v2-sregTM run on TiNbMo3Al3 (No. 25), +1.5% [100]/[001] shear strain finished: D(E) averaged from about 0.2 eV below to about 0.2 eV above E_F = 0.664 states/eV per atom
rev-vdW-DF2 run on GeSe3 (No. 11) finished: V/N = 24.7 Å3/atom
HSEsol run on CaFeRhP2 (No. 5) finished: calculated band gap = 0.00 eV
HSE06 hybrid DFT run on Rb2AgF5 (No. 123), under uniaxial strain of -1.5% in the [100] direction, other dimensions fixed (remark: doubtful) finished: calculated minimum vertical band gap = 0.419 eV
r2SCAN meta-GGA run on Ag3AlGa2S6 (No. 159) finished: V/N = 18.7 Å3/atom
r2SCAN meta-GGA run on Ir2In5 (No. 15) finished: bulk modulus B = 104 GPa
HSE06 hybrid DFT run on Cs2KGaF6 (Fm-3m), +3% uniaxial strain along [001] finished: CBM effective mass = 0.47 mₑ
optPBE-vdW run on WIn2OF5 (I4mm), at 6 GPa finished: calculated band gap = 0.00 eV
HSE06 hybrid DFT run on Na2AuGaF6 (No. 12), +1% (100) biaxial strain, out-of-plane dimension fixed finished: CBM effective mass = 0.80 mₑ
r2SCAN+D3(BJ) run on C10H10Cl2HgN6O2 (No. 2), 4.5 GPa finished: unit-cell edge length a = 3.514 Å, lattice parameter b = 6.030 Å, unit-cell edge length c = 14.09 Å, ρ = 3.011 g/cm3, mean NN distance = 1.268 Å, shortest H–neighbor distance in the first coordination shell = 1.012 Å; vs expt.: C10H10Cl2HgN6O2 (P-1): a = 3.845, b = 6.417, c = 14.854 Å (single crystal, 298 K, single-crystal X-ray diffraction, on the paper's own axes)
BEEF-vdW run on OsPt4Ni3 (No. 139) finished: D(E) averaged from about 0.2 eV below to about 0.2 eV above E_F = 1.592 states/eV per atom, spin polarization around the Fermi energy = -36.71 %, maximum local spin moment = 0.651 μB
PBEsol+SOC run on TiCo4Ge3 (No. 139) finished: net magnetization = 0.36 μB/atom